Simulation summary

1. monoclinic BrC₂KN₂ in #12: r²SCAN (remark: without LO-TO splitting) highest-frequency Γ mode without LO–TO splitting 2209 cm-1
2. monoclinic BaN₂ in #15: HSEsol (remark: without LO-TO splitting) highest-frequency Γ mode without LO–TO splitting 1703 cm-1
3. tetragonal GeHf₂ in #140, under uniaxial strain of +4.5% in the [100] direction, other dimensions fixed: HSE calculated band gap 0.0 eV; vs expt.: unstrained GeHf2 (I4/mcm): band gap 0 eV (metallic, no gap)
4. hexagonal AlN₂STi₄ in #187: MACE-MPA-0 (machine-learned potential) lowest q = 0 optical phonon frequency ν_opt (minus sign if imaginary) 112.5 cm-1
5. Cs4BaSr3Bi4 in I-42m: PET-OMat-S (machine-learned potential) cell volume per atom 53 Å^3/atom
6. rhombohedral HfLa₂MgO₆ in #148: DFT-LDA calculated direct band gap 4.380 eV
7. zinc-blende CdO: GGA-PBEsol isotropic average of the lattice thermal conductivity tensor at 300 K 15.43 W/(m·K), isotopically pure lattice thermal conductivity κ_pure at 300 K, averaged over x, y and z 16.02 W/(m·K)
8. tetragonal Al₂InN₄Sc in #115, +0.8% isotropic strain within the (001) plane: HSEsol calculated direct band gap 3.159 eV